Calculated properties

We ran r2SCAN on ilmenite-type sodium niobate and found that its shear modulus is 44 GPa and its Young's modulus is 112 GPa. We ran r2SCAN on Zn3Ni2Y4 in P2/m, #10 and found that its shear modulus is 30 GPa and its Young's modulus is 79 GPa. We ran r2SCAN+rVV10 on BiGa8As7 in F-43m, #216 and found that its shear modulus is 43.3 GPa and its Young's modulus is 108 GPa. We ran r2SCAN on NbLi5O5 in C2/m, #12 and found that its shear modulus is 72 GPa and its Young's modulus is 176 GPa. We ran r2SCAN on wurtzite-stannite MgCu2SiSe4 and found that its shear modulus is 26 GPa and its Young's modulus is 68 GPa. When Ni2HfCe in Amm2, #38 is calculated with r2SCAN, the shear modulus is 35 GPa and the Young's modulus is 95 GPa. When Li2CdSiS4 in Pmn21 is calculated with r2SCAN, the shear modulus is 19 GPa and the Young's modulus is 50 GPa. When zinc-blende magnesium selenide in F-43m, #216 is calculated with r2SCAN, the shear modulus is 17.7 GPa and the Young's modulus is 47.5 GPa. When FeSi in Pm-3m is calculated with r2SCAN, the shear modulus is 139 GPa and the Young's modulus is 355 GPa. In experiments on FeSi (P213), the shear modulus is 116.5 GPa (ultrasonic interferometry with synchrotron X-rays) and the Young's modulus is 312 GPa (polycrystal, 273 K, flexural resonance). When Zr5YN6 in C2/m, #12 is calculated with r2SCAN, the shear modulus is 155 GPa and the Young's modulus is 385 GPa. When CdCu2SiSeS3 in Cm, #8 is calculated with r2SCAN, the shear modulus is 30 GPa and the Young's modulus is 79 GPa. We ran r2SCAN+U on Cu5O2(PO4)2 in P-1 and found that its shear modulus is 44 GPa and its Young's modulus is 111 GPa. When YHfN2 in R-3m is calculated with r2SCAN, the shear modulus is 164.3 GPa and the Young's modulus is 396 GPa. We ran r2SCAN+U on MnCeBa2O5 in Cmc21, #36 and found that its shear modulus is 38 GPa and its Young's modulus is 101 GPa. We ran r2SCAN+U on BiCoO3 in Pnma and found that its shear modulus is 69 GPa and its Young's modulus is 181 GPa. We ran r2SCAN+rVV10 on AgZnInTe3 in C2221 and found that its shear modulus is 17 GPa and its Young's modulus is 45 GPa. We ran r2SCAN on Cd3Sm4 in R-3, #148 and found that its shear modulus is 14 GPa and its Young's modulus is 38 GPa. When Ta3S2 in I4/mmm is calculated with r2SCAN+rVV10, the shear modulus is 64 GPa and the Young's modulus is 151 GPa. We ran r2SCAN+U on perovskite neodymium scandate and found that its shear modulus is 88 GPa and its Young's modulus is 227 GPa. We ran r2SCAN+rVV10 on GaCuSiSe4 in I-4, #82 and found that its shear modulus is 28 GPa and its Young's modulus is 70 GPa. When hexagonal cobalt(II) oxide is calculated with r2SCAN+U+rVV10, the shear modulus is 33 GPa and the Young's modulus is 92 GPa. Experimentally, CoO (Fm-3m) has a shear modulus of 70 GPa and a Young's modulus of 170 GPa (before the drop near the Néel temperature). When Ta2Zr3C5 in R-3m, #166 is calculated with r2SCAN, the shear modulus is 204.1 GPa and the Young's modulus is 490 GPa. We ran r2SCAN+U on TiCrPdO6 in P42nm, #102 and found that its shear modulus is 88 GPa and its Young's modulus is 234 GPa. When MoScO2 in C2/c, #15 is calculated with r2SCAN+U+rVV10, the shear modulus is 64 GPa and the Young's modulus is 168 GPa. We ran r2SCAN on Na2SiP2 in Ibam, #72 and found that its shear modulus is 15 GPa and its Young's modulus is 39 GPa. We ran r2SCAN on Zn2CuSrGe in I4mm, #107 and found that its shear modulus is 39.3 GPa and its Young's modulus is 99.1 GPa. We ran r2SCAN on La5Rh15B4 in P4/mmm and found that its shear modulus is 60 GPa and its Young's modulus is 161 GPa. We ran r2SCAN on Mn3Fe in Pmmm and found that its shear modulus is 55 GPa and its Young's modulus is 136 GPa. We ran r2SCAN+U on MgFe2O9P2 in Pnma, #62 and found that its shear modulus is 45 GPa and its Young's modulus is 114 GPa. We ran r2SCAN on Nb2Cu3O8 in P-1, #2 and found that its shear modulus is 54 GPa and its Young's modulus is 140 GPa. We ran r2SCAN on hexagonal perovskite WCr2Ba3O9 and found that its shear modulus is 87 GPa and its Young's modulus is 217 GPa. We ran r2SCAN+rVV10 on Ca2BaN2 in P-3m1, #164 and found that its shear modulus is 28 GPa and its Young's modulus is 74 GPa.